Calculated properties

[DFT (PBEsol)] NiCO3 (R-3c), +1.5% shear strain between [11-20] and [1-100]: largest spin moment on one atom = 1.509 μB, energy relative to the unstrained cell = 0.625 meV/atom, shear stress = 1.510 GPa [measured: NiCO3 (R-3c): ordered moment = 1.9 μB (for Ni, at 4.5 K, by neutron diffraction, on a powder)]
[PBE+U] Ba3Eu3C2Bi2 (P63/mmc): largest spin moment on one atom = 6.660 μB
[PBE+U] MnI2O6 (P21): largest spin moment on one atom = 4.610 μB [measured: ordered moment = 4.26 μB (for Mn, 1.6 K, neutron powder diffraction)]
[DFT-LDA] rubidium tetrafluoromanganate(II) (I4/mmm), +1.5% (001) biaxial strain, out-of-plane dimension fixed: largest spin moment on one atom = 4.784 μB
[DFT (PBEsol)] TaVO4 (Cmc21), using the ScTaO4 cell parameters: largest spin moment on one atom = 1.812 μB
[PBE+U] Ni2HfO4 (P21): largest spin moment on one atom = 1.820 μB
[DFT (PBE)] Fe4CoB2P (I4/mcm): largest spin moment on one atom = 1.570 μB
[r2SCAN meta-GGA] GaCoZnO4 (Imma): largest spin moment on one atom = 0.000 μB
[DFT (PBE)] Ba2TiVS6 (P-3m1), +1% biaxial strain in the (0001) plane: largest spin moment on one atom = 0.168 μB, energy relative to the unstrained cell = 1.285 meV/atom, mean in-plane stress, positive in tension = 0.982 GPa
[TPSS] MnMgS2 (P-4m2): largest spin moment on one atom = 4.182 μB
[DFT (PBEsol)] PtCo6Mn (P4/mmm), +1.5% isotropic strain within the (100) plane (remark: doubtful): largest spin moment on one atom = 1.730 μB
[HSEsol] CrAuO2 (C2/m): largest spin moment on one atom = 2.843 μB